{"compound": "AlAs₃Sc₂", "space_group": "No. 187", "method": "r2SCAN meta-GGA", "density of electronic states g(E) within roughly 0.2 eV on either side of the Fermi level [states/eV per atom]": 0.163}
{"compound": "FeNi₂Pt", "space_group": "No. 166", "method": "vdW-DF", "density of electronic states g(E) within roughly 0.2 eV on either side of the Fermi level [states/eV per atom]": 1.134, "⟨vF⟩ [10⁵ m/s]": 3.089, "DOS spin polarization near EF [%]": -67.48, "maximum site-projected spin moment [μ_B]": 2.791}
{"compound": "TaSiC2", "space_group": "P3m1", "system": "+0.75% biaxial strain in the (0001) plane", "method": "DFT (PBEsol)", "density of electronic states g(E) within roughly 0.2 eV on either side of the Fermi level [states/eV per atom]": 0.209}
{"compound": "TiMo", "space_group": "Cmmm", "method": "DFT (PBEsol)", "density of electronic states g(E) within roughly 0.2 eV on either side of the Fermi level [states/eV per atom]": 1.218, "⟨vF⟩ [10⁵ m/s]": 4.382}
{"compound": "Se₂TaTe₂W", "system": "sheet", "method": "DFT (PBEsol)", "density of electronic states g(E) within roughly 0.2 eV on either side of the Fermi level [states/eV per atom]": 0.387}
{"compound": "CuRh", "space_group": "No. 65", "system": "at 12 GPa", "method": "WC", "density of electronic states g(E) within roughly 0.2 eV on either side of the Fermi level [states/eV per atom]": 1.190, "⟨vF⟩ [10⁵ m/s]": 3.626}
{"compound": "ε-Fe2N-type tungsten semicarbide", "system": "-1.2% biaxial strain in the (10-10) plane", "method": "DFT (PBE)", "density of electronic states g(E) within roughly 0.2 eV on either side of the Fermi level [states/eV per atom]": 0.558}
{"compound": "Cu3Au-type CdPt₃", "method": "WC", "density of electronic states g(E) within roughly 0.2 eV on either side of the Fermi level [states/eV per atom]": 1.006}
{"compound": "CoFe₆Pd", "space_group": "No. 38", "system": "on the lattice of Fe6CoNi", "method": "DFT (PBE)", "density of electronic states g(E) within roughly 0.2 eV on either side of the Fermi level [states/eV per atom]": 0.906, "DOS spin polarization near EF [%]": -33.91, "maximum site-projected spin moment [μ_B]": 2.607}
{"compound": "rock salt cobalt monoxide", "space_group": "No. 225", "measured": "ordered moment = 3.8 μB (NaCl type, for Co, extrapolated to 0 K)", "method": "DFT (PBEsol)", "remark": "not the ground state", "density of electronic states g(E) within roughly 0.2 eV on either side of the Fermi level [states/eV per atom]": 1.935, "⟨vF⟩ [10⁵ m/s]": 1.109, "DOS spin polarization near EF [%]": -80.86, "maximum site-projected spin moment [μ_B]": 2.564}
{"compound": "BaNbO₆SrTi", "space_group": "No. 99", "system": "+2.4% biaxial strain in the (001) plane, other dimensions held", "method": "DFT (PBEsol)", "density of electronic states g(E) within roughly 0.2 eV on either side of the Fermi level [states/eV per atom]": 0.215, "E_strained − E_unstrained [meV per atom]": 18.43, "mean in-plane stress σ∥ (positive = tensile) [GPa]": 9.389}
{"compound": "B19 AuTi", "measured": "ordered moment = 0.15 μB (for Ti, at 2 K, by neutron diffraction, on a polycrystal)", "method": "DFT (PBE)", "density of electronic states g(E) within roughly 0.2 eV on either side of the Fermi level [states/eV per atom]": 0.871, "⟨vF⟩ [10⁵ m/s]": 2.985, "DOS spin polarization near EF [%]": 26.54, "maximum site-projected spin moment [μ_B]": 0.703, "directionally averaged bare plasma frequency [eV]": 3.898, "orientationally averaged ρλ figure of merit [10⁻¹⁶ Ω m²]": 12.66}